Computed values

Q: What does HSE give for sodium tin phosphide (NaSnP) [P6₃mc] ((101̄0) biaxial strain, ε = +3%)?
A: The calculated band gap Eg is 1.00 eV.
Experimentally, unstrained NaSnP (P63mc) has an optical gap of 0.95 eV (from a Tauc plot for an indirect gap, at an unstated temperature, by diffuse reflectance).

Task: estimate the PET-OMAD-S (machine-learned potential) result for HgZnSiSe₄ [I4̄] (remark: without LO-TO splitting).
Answer: maximum zone-center phonon frequency (no LO-TO splitting) 416 1/cm

Q: What does GGA-PBE give for LiInOTe [Pmm2]?
A: The largest O–ligand distance in the first coordination shell is 2.172 Å.

Task: estimate the PET-OMAD-S (machine-learned potential) result for Cs₂Sr₂Cl₃I₃ [P4̄m2] (remark: without LO-TO splitting).
Answer: maximum zone-center phonon frequency (no LO-TO splitting) 260 1/cm

Task: estimate the PET-OMat-S (machine-learned potential) result for Ruddlesden–Popper Ca₃Mn₂O₇ [Cmc2₁] (uniaxial [001] strain of -1.5%).
Answer: volume 11.5 A^3/atom
Experiment gives unstrained Ca3Mn2O7 (Cmc21) a volume of 11.10 Å³/atom (298 K, diffraction).

Task: estimate the MACE-MPA-0 (machine-learned potential) result for cadmium zinc oxide (CdZn₄O₅) [Cm] ((001) biaxial strain, ε = -0.8%).
Answer: energy relative to the unstrained structure 0.641 meV/atom and direction-averaged in-plane stress σip (positive for tension) -0.977 GPa

Q: What does GGA-PBE give for yttrium scandium aluminum nitride (Y₆ScAlN₈) [P2/m] (remark: doubtful: it includes the strain energy of another functional's geometry)?
A: The E_f is -1.58 eV per atom.

Task: estimate the DFT-LDA result for MoSeTe [P6̄m2] ((0001) biaxial strain, ε = +1%).
Answer: wavenumber of the lowest-lying optical phonon at the Brillouin zone centre (negative if imaginary) 30.35 1/cm

Q: What does DFT-LDA give for SnGeSi₂O₈ [C2] (+1.6% [100] uniaxial strain, lateral dimensions fixed)?
A: The calculated direct band gap is 3.334 eV.

Task: estimate the SevenNet-0 (machine-learned potential) result for Fe2PtNi [I4/mmm].
Answer: elastic stiffness constant C11 96.62 GPa, elastic stiffness constant C12 101.6 GPa, elastic stiffness constant C13 100.3 GPa, elastic stiffness constant C33 255.1 GPa and elastic stiffness constant C44 70.34 GPa

Task: estimate the HSE result for AlB₅N₆ [P6̄m2].
Answer: calculated direct band gap 4.004 eV

Task: estimate the MS2 result for CsCuI3 [P63/mmc].
Answer: volume 37.1 A^3/atom

Q: What does revPBE+D3(BJ) give for cubic perovskite CsPbBr₃?
A: The incompressibility is 20 GPa.
Experiment gives CsPbBr3 (orthorhombic perovskite, Pnma) a bulk modulus of 17.5 GPa (300 K, high-pressure synchrotron powder XRD).

Task: estimate the GGA-PBE result for yttrium gallium oxide (YGaO₃) [R32] (remark: doubtful: it includes the strain energy of another functional's geometry).
Answer: E_f -2.55 eV per atom

Task: estimate the GGA-PBE result for Ge3Sn2Se2Te3 [I4mm] (at 2 GPa).
Answer: calculated band gap Eg 0.21 eV

Q: What does PET-MAD-S 1.6 (machine-learned potential) give for lead cadmium sulfide (PbCdS₂) [R3̄m]?
A: The incompressibility is 66 GPa.

Task: estimate the r²SCAN result for Ti [Fm-3m].
Answer: near-Fermi-level density of states (DOS, window half-width ≈ 0.2 eV) 1.552 states/eV per atom and mean carrier speed at the Fermi energy 3.513 10⁵ m/s

Task: estimate the PBE+D3 result for In₂PAs [P4̄m2] ((001) biaxial strain, ε = +2.25%).
Answer: volume 27.9 A^3/atom

Task: estimate the GGA-PBE result for Li2MgTa2O7 [I4/mmm] (remark: doubtful).
Answer: hole effective mass (harmonic mean over directions) 2.012 m_e

Q: What does GGA-PBE give for W₄C₃Si₅ [Cm]?
A: The crystallographic density Dx is 10.20 g/cm³, the average nearest-neighbour interatomic distance is 2.145 Å, the cell parameter a is 7.901 Å, the length of lattice vector b is 4.531 Å, the unit-cell edge length c is 8.327 Å and the conventional unit-cell parameter β is 94.98 degrees.

Task: estimate the MACE-MPA-0 (machine-learned potential) result for NiPd intermetallic [P4/mmm] (ordered P4/mmm structure with 22% unlike-atom pairs).
Answer: isotropic shear modulus μ (Hill approximation) 62.87 GPa, polycrystalline Young's modulus (Hill) 168.6 GPa, elastic stiffness constant C11 268.0 GPa, elastic stiffness constant C12 102.4 GPa, elastic stiffness constant C13 160.9 GPa and elastic stiffness constant C33 202.8 GPa

Q: What does PBE0 give for B₂NP [P6̄m2] (remark: doubtful: the run may have ended in a false, metastable or unconverged electronic or spin state)?
A: The calculated band gap Eg is 0.00 eV.

Q: What does SCAN give for indium gallium selenide (InGaSe₂) [P4/mmm]?
A: The volume is 23.0 A^3/atom.

Task: estimate the Stillinger-Weber (force field) result for HgZnTe2 [R3m].
Answer: volume 30.9 A^3/atom